1. Lu2MoN2O2 (P-6m2), at 2.5 GPa: PBE volume per atom 13.2 Å³/atom
2. W₂ReO₉ (Cmmm, #65): r²SCAN (remark: doubtful) density of states N(E) averaged over approximately EF ± 0.4 eV 0.156 states/eV per atom
3. face-centered cubic Nb: PET-OMat-S (machine-learned potential) (remark: doubtful: the cell is unstable against strain in DFT) c11 3.51 GPa, c12 225.3 GPa, c44 -42.38 GPa
4. ordered SnSe₁.₂₅Te₀.₇₅ (Pm, #6): MS2 (remark: doubtful: it includes the strain energy of another functional's geometry) formation energy from the elements -0.20 eV atom⁻¹
5. CoNi2Si6 (Immm), -0.5% biaxial strain in the (001) plane: LDA cell length a 3.741 Å, length of lattice vector b 5.295 Å, length of lattice vector c 11.30 Å, mass density 5.116 g/cm³, mean nearest-neighbor separation 2.286 Å, minimum first-shell distance around Co 2.282 Å
6. Pd₃Ga₇ (Im3̄m, #229): PBEsol calculated electronic band gap 0.00 eV
7. CsGaF4 (I-4m2): PBE lowest optical phonon frequency at Γ (imaginary shown as negative) -28.52 cm-1, ⟨ε∞⟩ 1.985, direction-averaged n(0) 1.409, refractive index difference ne − no -0.004
8. TaNbCN (P3m1, #156): PBEsol formation energy from the elements -0.82 eV atom⁻¹
9. BN, 2D slab: PBE lowest optical phonon frequency at Γ (imaginary shown as negative) 810.3 cm-1
10. NbW₂S₆, 2D slab, +2% biaxial strain in its plane: PBE density of states N(E) averaged over approximately EF ± 0.2 eV 0.292 states/eV per atom
11. BaZnOSe (Pm), -3% biaxial strain in the (001) plane: PW91 electron band mass 0.36 m0
12. ordered Hf₁.₅Zr₀.₅CN (I4/mmm, #139), -1.5% biaxial strain in the (001) plane: r²SCAN density of states N(E) averaged over approximately EF ± 0.2 eV 0.206 states/eV per atom, E(ε) − E(0) 11.68 meV per atom, average in-plane stress (tensile positive) -10.45 GPa
13. FeCo3B4 (Pm): PBE net magnetization 0.12 μB/atom
14. LiGaCl₄, 2D slab: r²SCAN E_vac − E_CBM 4.36 eV
15. ZrI4 (C2/c), -1.5% biaxial strain in the (001) plane: PBEsol calculated electronic band gap 1.46 eV
16. CaSc₂Si₂O₈ (P3̄c1, #165): MACE-MPA-0 (machine-learned potential) lowest optical phonon frequency at Γ (imaginary shown as negative) 42.88 cm-1
17. Ta₂WN₃ (R32, #155): r²SCAN volume per atom 10.6 Å³/atom
18. perovskite-type RbNbO3 (Amm2), +2.4% uniaxial strain along [001], other dimensions held: PBE0 calculated lowest direct bandgap 5.294 eV
19. Sc3InN4 (I4/mmm): r²SCAN lowest optical phonon frequency at Γ (imaginary shown as negative) 175.9 cm-1
20. Li₈HfO₆ (R3̄, #148): PET-MAD-S 1.6+D3(BJ) (machine-learned potential) volume per atom 8.6 Å³/atom
21. TiZr₂N₃ (P3̄m1, #164), on the lattice of HfZr2N3: PBE density of states N(E) averaged over approximately EF ± 0.2 eV 0.393 states/eV per atom
22. PdNiGe₂ (Pmn2₁, #31), +1% uniaxial strain along [001], other dimensions held: MACE-MPA-0 (machine-learned potential) E(ε) − E(0) 0.726 meV per atom, axial stress under uniaxial loading (tensile positive) 1.522 GPa
23. Cs₂PbCdBr₆ (P4/mmm, #123): PET-OMat-S (machine-learned potential) c44 5.37 GPa, VRH Poisson's ratio 0.313, longitudinal sound velocity vl (polycrystalline) 2.654 km/s, transverse wave speed cT in a polycrystalline solid 1.385 km/s, ΘD (elastic) 135.4 K
24. 4H-ZnS (P63mc), started as P63mc (form 2): PET-MAD-S 1.6 (machine-learned potential) volume per atom 19.6 Å³/atom; vs experimental value: volume 19.81 Å³/atom (4-layer polytype, diffraction)